Q: What does rSCAN give for ordered Ga0.5In0.5As0.25Sb0.75 (space group Pm)?
A: The calculated band gap is 0.00 eV.

Q: What does HSE06@PBE give for As1 Bi1 Li2 O8 Pd4 (space group P4mm)?
A: The calculated band gap is 1.74 eV.

Task: estimate the LDA result for ordered Hf0.5Zr0.5S2 (space group P-3m1).
Answer: calculated band gap 0.51 eV

Q: What does LDA give for ordered MoS1.5Se0.5 (space group P-3m1)?
A: The calculated band gap is 0.48 eV.
Experimentally, MoS1.5Se0.5 (alloy, P63/mmc) has an optical gap of 1.79 eV (1 layer, photoluminescence).

Task: estimate the LDA result for Ag1 Bi1 I1 Sb1 (space group R3m).
Answer: calculated band gap 0.00 eV

Q: What does LDA give for ordered Sr0.5Ca0.5TiO3 (space group I-42m)?
A: The calculated band gap is 2.22 eV.

Task: estimate the PBE+D3(BJ) result for MgCu3S4 (magnesium copper sulfide) (space group P4mm) (8 GPa).
Answer: calculated band gap 0.00 eV

Task: estimate the HSE06 result for KNaTa2S6 (space group P4/mmm).
Answer: calculated band gap 0.00 eV

Q: What does LDA give for manganese metavanadate (space group C2/m) (4 GPa)?
A: The calculated band gap is 0.00 eV.

Task: estimate the GW (G₀W₀@PBE) result for MgCdS2 (space group R-3m).
Answer: calculated band gap 2.43 eV

Q: What does PBE+D3(BJ) give for CsTlCl3 (space group Fm-3m)?
A: The calculated band gap is 1.01 eV.
Measurements on CsTlCl3 (perovskite) find an optical gap of 2.5 eV (approximate value).

Q: What does HSE06@PBE give for chalcopyrite AgGaS2 (space group I-42d) (+1% biaxial strain in the (001) plane)?
A: The calculated band gap is 2.12 eV.
As measured, unstrained AgGaS2 (I-42d) has a band gap of 2.62 eV (298 K).

Task: estimate the rev-vdW-DF2 result for SnCdSeTe (space group R3m) (on the lattice of SnGeSeTe).
Answer: calculated band gap 0.00 eV

Q: What does LDA give for trimanganese carbide (space group Pnma)?
A: The calculated band gap is 0.00 eV.

Q: What does r2SCAN+D3(BJ)-ATM give for Hf3MoN4 (space group Cmmm)?
A: The calculated band gap is 0.00 eV.

Q: What does r2SCAN0 give for Al3 As2 P1 (space group I-4m2)?
A: The calculated band gap is 3.02 eV.

Q: What does LDA give for a free-standing 2D crystal of NbSn3S8 (niobium tin sulfide)?
A: The calculated band gap is 0.00 eV.

Q: What does PBEsol give for fluorite cadmium fluoride (space group Fm-3m) (uniaxial strain ε = -1.5% along [110])?
A: The calculated band gap is 2.90 eV.
When unstrained CdF2 (Fm-3m) is measured, the band gap is 7.8 eV (an indirect gap, at an unstated temperature).

Q: What does HSE06@PBE give for In5AlP6 (indium aluminum phosphide) (space group Pm) (+2% (001) biaxial strain)?
A: The calculated band gap is 1.19 eV.

Q: What does PBEsol give for tolbachite (CuCl2) (space group C2/m) (remark: doubtful: the gap is so narrow that the bands may be crossed or inverted)?
A: The calculated band gap is 0.04 eV.

Q: What does rev-vdW-DF2 give for ordered W0.75Mo0.25S2 (space group P-6m2)?
A: The calculated band gap is 0.90 eV.
Measurements on W0.75Mo0.25S2 (alloy, P63/mmc) find a band gap of 2.27 eV (1 layer, 300 K, scanning tunnelling spectroscopy).

Task: estimate the PBEsol result for lead metastannate (space group Amm2).
Answer: calculated band gap 1.22 eV
Measurements on PbSnO3 (Fd-3m) find a band gap of 2.8 eV (powder, UV-vis diffuse reflectance).

Q: What does PBE give for CuInTe2 (space group C2/m) (+1% biaxial strain in the (100) plane, other dimensions held)?
A: The calculated band gap is 0.00 eV.
In experiments on unstrained CuInTe2 (I-42d), the band gap is 1.06 eV.

Q: What does PBE+D3(BJ) give for Ta2Mo2S5Se3 (space group Pm) (+1.5% shear strain between [100] and [010])?
A: The calculated band gap is 0.00 eV.

Task: estimate the PBEsol0 result for ordered AlP0.5As0.25Sb0.25 (space group Pmm2) (+2% [010] uniaxial strain, lateral dimensions fixed).
Answer: calculated band gap 1.80 eV

Q: What does GW (G₀W₀@PBE) give for lanthanum aluminate (space group P3m1)?
A: The calculated band gap is 3.15 eV.
Experimentally, LaAlO3 (amorphous) has a band gap of 5.6 eV.

Q: What does WC give for HfVN2 (hafnium vanadium nitride) (space group P-6m2)?
A: The calculated band gap is 0.00 eV.

Q: What does PBE give for CdC6 (cadmium carbide) (space group P6/mmm) (3 GPa)?
A: The calculated band gap is 0.00 eV.

Task: estimate the PBEsol result for ordered Hf0.5Ti0.5IrSi2 (space group Pm) (+1% (001) biaxial strain).
Answer: calculated band gap 0.00 eV

Task: estimate the LDA result for BaCaTi2O6 (space group P4/mmm) (on the lattice of SrCaTi2O6).
Answer: calculated band gap 1.87 eV

Q: What does PBE give for LuTlTe2 (lutetium thallium telluride) (space group I4/mcm)?
A: The calculated band gap is 1.40 eV.

Q: What does LDA give for Mn2NiGaN (manganese nickel gallium nitride) (space group P4/mmm) ([001], [100] shear strain component = +5.4%)?
A: The calculated band gap is 0.00 eV.